Calculations on LaGaF$_6$ (#225) with BEEF-vdW yield a volume of 19.6 Å³/atom.
With HSE06+D3(BJ), we obtain for ZrTa$_3$Si$_3$GeTe$_4$ (#8) a volume of 19.9 Å³/atom.
With PET-OMat-S (machine-learned potential), we obtain for BeCdGe2As4 (I-4) (-2% uniaxial strain along [001]) a volume of 23.1 Å³/atom.
Calculations on In3AlSb3As (Cm) (-0.5% uniaxial strain along [100]) with r2SCAN meta-GGA yield a volume of 31.8 Å³/atom.
Calculations on Ti$_7$VC$_4$ (#160) with TM yield a volume of 12.9 Å³/atom.
Calculations on MgZr$_3$Pt$_2$AuAl$_2$ (#38) with HSE06 hybrid DFT yield a volume of 18.3 Å³/atom.
Calculations on HfV2S4Se2 (P-3m1) with rVV10 yield a volume of 20.7 Å³/atom.
Calculations on MnPb$_2$ (#140) with r2SCAN meta-GGA (remark: not the ground state) yield a volume of 25.0 Å³/atom.
Calculations on CaCuPtSi$_2$ (#119) ((001) plane strained biaxially by +2.4%) with r²SCAN+SOC yield a volume of 17.2 Å³/atom.
With r2SCAN meta-GGA, we obtain for InGa$_2$AlSb$_4$ (#160) a volume of 30.6 Å³/atom.
With PET-MAD-S 1.6 (machine-learned potential), we obtain for Cd$_3$HgS$_3$Te (#25) a volume of 27.7 Å³/atom.
With r²SCAN+D3(BJ), we obtain for Ca$_2$PdAu (#71) a volume of 22.0 Å³/atom.
Calculations on hexagonal GeO$_2$ ((0001) plane strained biaxially by +1.5%) with PET-OMAD-S (machine-learned potential) yield a volume of 13.9 Å³/atom. As measured, unstrained GeO2 (P3121) has a volume of 13.54 Å³/atom (298 K, diffraction).
With MACE-MPA-0 (machine-learned potential), we obtain for LaSnO (#129) a volume of 23.1 Å³/atom.
Calculations on 3R-NbSe$_2$ with r²SCAN+D3(BJ) yield a volume of 22.0 Å³/atom. Measurements on it find a volume of 21.62 Å³/atom (diffraction).
With DFT-LDA, we obtain for CuAg$_2$C$_3$N$_3$S$_3$ (#8) ((001) plane strained biaxially by +1.2%) a volume of 19.3 Å³/atom.
Calculations on GaAs (#136) ((001) plane strained biaxially by +1.2%) with r2SCAN meta-GGA yield a volume of 24.4 Å³/atom. Experiment gives unstrained GaAs (F-43m) a volume of 22.59 Å³/atom (diffraction).
With PET-OMat-S (machine-learned potential), we obtain for TiTaNb (#156) a volume of 17.9 Å³/atom.
Calculations on TaMn (#221) with PET-OMat-S (machine-learned potential) yield a volume of 14.4 Å³/atom.
Calculations on YScO$_4$ (#8) (6 GPa) with DFT (PBEsol) yield a volume of 11.2 Å³/atom.
With r²SCAN+D3(BJ), we obtain for Ba$_2$SeH$_2$ (#139) ((100) plane strained biaxially by +0.5%) a volume of 24.1 Å³/atom.
Calculations on GaAlN$_2$ (#166) (8 GPa) with r2SCAN meta-GGA yield a volume of 8.6 Å³/atom.
With HSE06 hybrid DFT, we obtain for CsRb$_4$I$_4$Cl (#71) a volume of 50.0 Å³/atom.
Calculations on ScPdCoGa (F-43m) with HSE06 hybrid DFT (remark: not the ground state) yield a volume of 15.3 Å³/atom.
With PET-OMat-S (machine-learned potential), we obtain for Ba$_2$CaMgZn$_2$Se$_6$ (#12) a volume of 27.3 Å³/atom.
With SevenNet-0 (machine-learned potential), we obtain for ZrTa2Ti3 (P4/mmm) (remark: doubtful: it relaxed to a cell whose proportions differ from the given one's by over 8%) a volume of 18.5 Å³/atom.
With r2SCAN meta-GGA, we obtain for MgCaO2 (Pmmn) a volume of 11.6 Å³/atom.
With rVV10, we obtain for La2I5Br (Amm2) a volume of 38.5 Å³/atom.
Calculations on LiSc2TaO6 (R3) (+1.5% biaxial strain in the (0001) plane) with r²SCAN+D3(BJ) yield a volume of 11.6 Å³/atom.
With PET-OMAD-S (machine-learned potential), we obtain for AgAlTe$_2$ (#122) (-0.8% [110] uniaxial strain) a volume of 29.9 Å³/atom. When unstrained AgAlTe2 (I-42d) is measured, the volume is 29.31 Å³/atom (diffraction).
With rVV10, we obtain for InAlSe$_2$Te (#8) ((001) plane strained biaxially by -0.8%) a volume of 26.9 Å³/atom.
With HSE06+D3(BJ), we obtain for WNbS$_2$Se$_2$ (#187) a volume of 18.5 Å³/atom.